Formula, Space group, Method, Result, lab value
AgCu3Br4, #221, PBEsol, Θ_D (elastic) 179.4 K; DOS near E_F (about ±0.4 eV) 0.330 states/eV per atom, -
W2TaTi, #99, PBEsol, Θ_D (elastic) 293.4 K, -
BPS4, #82, PBEsol, Θ_D (elastic) 414.1 K, -
stishovite (SiO2), P42/mnm, PET-OMAD-S (machine-learned potential), Θ_D (elastic) 1147 K, "Debye temperature 1183 K (single crystal, from elastic constants, mean sound speed from measured single-crystal elastic constants)"